DFT results

Q: What does r2SCAN+rVV10 give for Al1 La3 O1 (space group Pm$\bar{3}$m, #221)?
A: The formation enthalpy is -1.49 eV/atom.

Q: What does r²SCAN give for Ge1 Hf2 O8 Ti1 (space group I$\bar{4}$, #82)?
A: The formation enthalpy is -3.19 eV/atom.

Task: estimate the r²SCAN result for Nb6 Pb1 Ta1 Zr2 (space group P4/nmm, #129).
Answer: formation enthalpy -0.03 eV/atom

Task: estimate the r2SCAN+rVV10 result for Ge3 Sb1 Te2 (space group P$\bar{3}$m1, #164).
Answer: formation enthalpy 0.07 eV/atom

Q: What does r2SCAN+rVV10 give for Cd1 Sb2 (space group P2$_{1}$/c, #14)?
A: The formation enthalpy is -0.03 eV/atom.

Experiment gives CaTiO3 (Pnma) a formation enthalpy of -1661 kJ/mol, or -3.442 eV/atom (298 K, Kubaschewski's thermochemical tables).
Q: What does r²SCAN give for orthorhombic CaTiO$_{3}$?
A: The formation enthalpy is -3.45 eV/atom.

Task: estimate the r²SCAN result for Cu6BeAl (space group Fm-3m).
Answer: formation enthalpy -0.09 eV/atom

Task: estimate the r²SCAN result for B6 O18 Ra7 Th1 (space group R$\bar{3}$, #148).
Answer: formation enthalpy -3.02 eV/atom

Q: What does r²SCAN give for Ce1 O8 Pd6 (space group Fm$\bar{3}$m, #225)?
A: The formation enthalpy is -1.21 eV/atom.

Task: estimate the r²SCAN result for ordered ScSe$_{0.5}$S$_{0.5}$ (space group P6$_{3}$/mmc, #194).
Answer: formation enthalpy -2.02 eV/atom

Task: estimate the r²SCAN result for In1 Sc4 Tc3 (space group Pmma, #51).
Answer: formation enthalpy -0.23 eV/atom

Q: What does r2SCAN+rVV10 give for B1 N1 Te3 (space group P321, #150)?
A: The formation enthalpy is -0.50 eV/atom.

Q: What does r2SCAN+rVV10 give for Br1 Ca1 Pr1 Si1 (space group R3m, #160)?
A: The formation enthalpy is -1.21 eV/atom.

Q: What does PBEsol give for C1 Mg1 N2 V2 (space group P6$_{3}$/mmc, #194)?
A: The formation enthalpy is -0.85 eV/atom.

Q: What does HSE06 give for Li2 Nb6 O24 Ti1 Tl12 (space group C2/m, #12)?
A: The formation enthalpy is -1.91 eV/atom.

Task: estimate the r²SCAN result for Li3MgCu2Si2 (space group P-4m2).
Answer: formation enthalpy -0.23 eV/atom